Calculated properties

According to r2SCAN meta-GGA, AlTiSiN (P63mc) has a lattice constant a of 2.830 Å, a lattice constant c of 13.85 Å, a density of 4.045 g/cm³ and a mean distance to the nearest neighbour of 2.198 Å.
According to r2SCAN meta-GGA, Ba4SiGeS4Se4 (Pm) (+1.5% uniaxial strain along [010]) has a lattice constant a of 6.952 Å, a lattice constant b of 6.983 Å, a lattice constant c of 9.024 Å, a density of 4.380 g/cm³, a mean distance to the nearest neighbour of 2.509 Å and a shortest distance from Ba to its first shell of neighbours of 3.204 Å.
According to r2SCAN meta-GGA, hexagonal Ni3Sn (+1.6% (0001) biaxial strain) has a lattice constant a of 5.329 Å, a lattice constant c of 4.159 Å, a density of 9.572 g/cm³, a mean distance to the nearest neighbour of 2.560 Å, a shortest distance from Sn to its first shell of neighbours of 2.631 Å and a longest distance from Sn to its first shell of neighbours of 2.665 Å. Experimentally, unstrained Ni3Sn (D0_19, P63/mmc) has a = 5.305, c = 4.254 Å (phase stable below 900 C).
At the DFT (PBEsol) level, PbCrF6 (R-3) (remark: doubtful) shows a lattice constant a of 5.370 Å.
At the r²SCAN+D3(BJ) level, ZnGeSe3 (R-3) shows a lattice constant a of 6.430 Å, a lattice constant c of 18.77 Å, a density of 5.557 g/cm³, a mean distance to the nearest neighbour of 2.407 Å and a mean distance from Ge to its 6 nearest neighbours of 2.558 Å.
At the r2SCAN meta-GGA level, AgZrPO5 (C2/c) shows a lattice constant a of 7.148 Å, a lattice constant b of 8.741 Å, a lattice constant c of 7.640 Å, a density of 4.837 g/cm³, a mean distance to the nearest neighbour of 1.743 Å and a β of the conventional cell of 116.9 °.
According to r2SCAN meta-GGA, ScAl4N5 (I-4m2) has a lattice constant a of 3.155 Å, a lattice constant c of 22.45 Å, a density of 3.314 g/cm³ and a mean distance to the nearest neighbour of 1.922 Å.
At the r2SCAN meta-GGA level, CrB-type tantalum monoboride shows a lattice constant a of 3.277 Å, a lattice constant b of 8.687 Å, a lattice constant c of 3.155 Å, a density of 14.18 g/cm³, a mean distance to the nearest neighbour of 2.141 Å and a shortest distance from Ta to its first shell of neighbours of 2.393 Å. As measured, TaB (Cmcm) has a = 3.28, b = 8.67, c = 3.15 Å (polycrystal, X-ray diffraction, on the paper's own axes) and a density of 14.2 g/cm³ (orthorhombic, 298 K).
According to r2SCAN meta-GGA, Cd2Fe3Si (R-3m) has a lattice constant a of 5.181 Å, a lattice constant c of 11.39 Å, a density of 7.908 g/cm³, a mean distance to the nearest neighbour of 2.549 Å, a shortest distance from Fe to its first shell of neighbours of 2.417 Å and a longest distance from Fe to its first shell of neighbours of 2.948 Å.
According to r²SCAN+D3(BJ), SeO2 (Aea2) (remark: doubtful) has a lattice constant a of 5.829 Å and a lattice constant c of 5.853 Å.
According to DFT (PBEsol), LiO (C2/m) (at 3 GPa) has a lattice constant a of 5.548 Å, a lattice constant b of 3.456 Å, a lattice constant c of 3.847 Å, a density of 2.244 g/cm³, a mean distance to the nearest neighbour of 1.716 Å and a shortest distance from Li to its first shell of neighbours of 1.929 Å. In the lab, LiO (P63/mmc) at ambient pressure shows a density of 2.31 g/cm³.
According to r2SCAN meta-GGA, RbRuO3 (R-3m) has a lattice constant a of 5.391 Å, a lattice constant c of 18.15 Å, a density of 5.114 g/cm³, a mean distance to the nearest neighbour of 2.139 Å and a mean distance from Ru to its 6 nearest neighbours of 1.946 Å.
According to r2SCAN meta-GGA, Ga2AlP3 (I-4m2) (at 1.5 GPa) has a lattice constant a of 3.839 Å, a lattice constant c of 16.27 Å, a density of 3.593 g/cm³, a mean distance to the nearest neighbour of 2.349 Å, a shortest distance from Al to its first shell of neighbours of 2.350 Å and a longest distance from Al to its first shell of neighbours of 2.350 Å.
At the r2SCAN meta-GGA level, Li5PS (P4/mmm) (+0.8% strain applied along the [001] axis) shows a lattice constant a of 4.057 Å, a lattice constant c of 6.035 Å, a density of 1.634 g/cm³, a mean distance to the nearest neighbour of 2.499 Å, a shortest distance from P to its first shell of neighbours of 2.602 Å and a longest distance from P to its first shell of neighbours of 2.869 Å.
According to r2SCAN meta-GGA, Y3AlSe2 (C2/m) has a lattice constant a of 7.099 Å, a lattice constant b of 12.87 Å, a lattice constant c of 3.991 Å, a density of 4.972 g/cm³, a mean distance to the nearest neighbour of 2.910 Å and a mean distance from Al to its 6 nearest neighbours of 2.948 Å.
At the r2SCAN meta-GGA level, CsLi2BiBr6 (R-3) shows a lattice constant a of 7.014 Å, a lattice constant c of 26.30 Å, a density of 3.713 g/cm³, a mean distance to the nearest neighbour of 2.845 Å, a shortest distance from Br to its first shell of neighbours of 2.742 Å and a longest distance from Br to its first shell of neighbours of 2.870 Å.
At the HSE06+D3 level, γ′-gallium selenide (-4.5% (0001) biaxial strain) shows a lattice constant a of 3.602 Å, a lattice constant c of 25.05 Å, a density of 5.263 g/cm³, a mean distance to the nearest neighbour of 2.415 Å, a shortest distance from Ga to its first shell of neighbours of 2.415 Å and a longest distance from Ga to its first shell of neighbours of 2.440 Å. Experimentally, unstrained GaSe (phase not stated) has a density of 5.03 g/cm³ (298 K).
According to HSE06 hybrid DFT, Li5CuO4 (C2/m) has a lattice constant a of 4.604 Å, a lattice constant b of 9.147 Å, a lattice constant c of 4.589 Å, a density of 2.886 g/cm³, a mean distance to the nearest neighbour of 1.883 Å and a β of the conventional cell of 105.0 °.
According to r2SCAN meta-GGA, YMoN3 (Ama2) has a lattice constant a of 3.741 Å, a lattice constant b of 14.45 Å, a lattice constant c of 5.405 Å, a density of 5.157 g/cm³ and a mean distance to the nearest neighbour of 1.943 Å.
At the r2SCAN meta-GGA level, Cu2In2SO3 (Cm) shows a lattice constant a of 11.69 Å, a lattice constant b of 3.445 Å, a lattice constant c of 5.836 Å, a density of 6.175 g/cm³, a mean distance to the nearest neighbour of 1.982 Å and a β of the conventional cell of 90.80 °.
At the r2SCAN meta-GGA level, K2MgH3F (Immm) (at 3 GPa) shows a lattice constant a of 3.856 Å, a lattice constant b of 3.985 Å, a lattice constant c of 12.97 Å, a density of 2.075 g/cm³, a mean distance to the nearest neighbour of 2.148 Å and a shortest distance from F to its first shell of neighbours of 1.992 Å.
At the DFT (PBEsol) level, CuGaTe2 (Cm) shows a lattice constant a of 7.346 Å, a lattice constant b of 4.253 Å, a lattice constant c of 7.311 Å, a density of 5.995 g/cm³, a mean distance to the nearest neighbour of 2.546 Å and a mean distance from Ga to its 4 nearest neighbours of 2.680 Å. Measurements on CuGaTe2 (chalcopyrite, I-42d) find a density of 5.99 g/cm³.
At the r2SCAN meta-GGA level, rubidium hexafluorotantalate (Fm-3m) (+2% strain applied along the [111] axis) shows a lattice constant a of 9.442 Å, a density of 3.003 g/cm³, a mean distance to the nearest neighbour of 2.020 Å, a shortest distance from F to its first shell of neighbours of 1.907 Å, a longest distance from F to its first shell of neighbours of 1.907 Å and a mean transverse strain of -0.949 %.
According to r2SCAN meta-GGA, ordered TiPtGe0.5Si0.5 (R3m) has a lattice constant a of 4.175 Å, a lattice constant c of 20.48 Å, a density of 9.452 g/cm³ and a mean distance to the nearest neighbour of 2.536 Å.